Simulation summary

| Crystal | Space group | Case | Method | Remark | Result | experiment |
|---|---|---|---|---|---|---|
| MgZn4SSe4 | #160 | under 4.5 GPa | DD-PBE0 | - | calculated band-gap energy 2.9 eV | - |
| Cu2InGaS4 | #121 | - | PET-OMat-S (machine-learned potential) | - | C44 40.95 GPa; Poisson's ratio from the Hill-averaged bulk and shear moduli 0.315; isotropic aggregate VP 4.944 km s⁻¹; transverse wave speed cT in a polycrystalline solid 2.569 km s⁻¹; Debye temperature from elastic wave velocities 313.6 K | - |
| GaAl4N5 | Immm | at 3 GPa | SCAN+rVV10 | - | calculated Eg (direct) 4.220 eV | - |
| Y3Sc2In2N7 | I4/mmm | - | PBEsol | - | formation energy -1.3 eV atom⁻¹ | - |
| MgCd3SeTe3 | #156 | - | r²SCAN50+SOC | - | calculated Eg (direct) 3.346 eV | - |
| In2Ga2S2TeSe | Pm | - | r2SCAN | doubtful: it relaxed to a cell whose proportions differ from the given one's by over 8% | formation energy -0.6 eV atom⁻¹ | - |
| HfZrB4 | #47 | - | WC | - | mean atomic volume 10 Å³ per atom | - |
| orthorhombic Sb2Se3 | - | -1% (100) biaxial strain | r²SCAN+D3(BJ) | - | strain energy 1.301 meV per atom; half-trace of the in-plane stress tensor (compression negative) -0.757 GPa | - |
| NbS | P-6m2 | - | r2SCAN | - | formation energy -1.1 eV atom⁻¹ | - |
| Sr4P2ClBr | P2/m | - | GAM | - | Voigt–Reuss–Hill shear modulus 18.13 GPa; VRH Young's modulus 45.36 GPa; Poisson's ratio from the Hill-averaged bulk and shear moduli 0.251; isotropic aggregate VP 3.990 km s⁻¹; transverse wave speed cT in a polycrystalline solid 2.301 km s⁻¹ | - |
| MnCo5P | #123 | - | WC | - | D(E) averaged from about 0.2 eV below to about 0.2 eV above EF 1.074 states/eV per atom; DOS spin polarization near EF 26.92 %; maximum local spin moment 1.416 μB | - |
| TeO3 | #167 | -1.5% (11-20) biaxial strain | optB88-vdW | - | calculated Eg (direct) 0.871 eV | - |
| Cs2ZnF5 | #123 | +1% (001) biaxial strain | MACE-MPA-0 (machine-learned potential) | - | strain energy 0.533 meV per atom; half-trace of the in-plane stress tensor (compression negative) 0.352 GPa | - |
| Cs2K2OAt2 | #139 | - | PBE0 | - | calculated Eg (direct) 2.962 eV; Voigt–Reuss–Hill shear modulus 4.62 GPa; VRH Young's modulus 12.03 GPa; C11 21.29 GPa; C12 10.66 GPa; C13 3.55 GPa | - |
| Li2MgSnS4 | #10 | using the Li2MgSnSe4 cell parameters | PBEsol | without LO-TO splitting | highest Γ-point phonon frequency 316 cm⁻¹ | - |
| CsRbLu2O4 | #187 | - | MACE-MPA-0 (machine-learned potential) | - | incompressibility 86 GPa | - |
| infinite-layer SrCuO2 | P4/mmm | - | r²SCAN+D3(BJ)-ATM | doubtful | bare c-axis plasma frequency ωp,c 0.402 eV | - |
| Ca2CdC3N6 | #12 | - | r2SCAN | - | transverse wave speed cT in a polycrystalline solid 2.526 km s⁻¹; Debye temperature from elastic wave velocities 351.9 K | - |
| W3MoS3Se5 | #156 | +1% (0001) biaxial strain | GFN1-xTB (tight binding) | doubtful: it relaxed to a cell whose proportions differ from the given one's by over 8% | mean atomic volume 19 Å³ per atom | - |
| TaRuCo | #194 | under 6 GPa | SG4 | - | mean atomic volume 13 Å³ per atom | - |
| MgLaPd2Ge2 | P-3m1 | - | SevenNet-l3i5 (machine-learned potential) | - | mean atomic volume 20 Å³ per atom | - |
| Li2TaBiO6 | #146 | +1% (0001) biaxial strain | PBEsol | - | mean atomic volume 11 Å³ per atom | - |
| M-YTaO4 | #15 | uniaxial [100] strain of +1% | PBEsol | - | mean atomic volume 12 Å³ per atom | unstrained YTaO4 (P2/c): volume 12.25 Å³/atom (diffraction) |
| Ca4Sn2Se7S | #6 | - | r2SCAN | - | conduction-band effective mass 0.30 m_e | - |
| B2NP | #115 | - | GFN1-xTB (tight binding) | - | transverse wave speed cT in a polycrystalline solid 7.822 km s⁻¹; Debye temperature from elastic wave velocities 1240 K | - |
| Ba4SnSiTe8 | #6 | - | r2SCAN | - | average first-shell bond length around the Te site 2.626 angstrom | - |
| BaMgAg2V2O8 | #147 | uniaxial [1-100] strain of +0.75% | r2SCAN | - | lowest optical-branch frequency at the BZ center (negative for an imaginary mode) 48.98 cm⁻¹ | - |
| In3GaN3Sb | #6 | - | PBEsol | - | incompressibility 66 GPa | - |
| rhombohedral LaFeO3 | - | - | r2SCAN | - | mean atomic volume 12 Å³ per atom | LaFeO3 (Pnma): volume 12.14 Å³/atom (275 K, diffraction) |
| SrCa2I6 | #174 | - | LDA | - | mean atomic volume 33 Å³ per atom | - |
| Ir5Co3 | #123 | - | r2SCAN | - | lowest optical-branch frequency at the BZ center (negative for an imaginary mode) 63.33 cm⁻¹ | - |
| In3Al2GaN6 | #12 | - | PBEsol | - | incompressibility 209 GPa | - |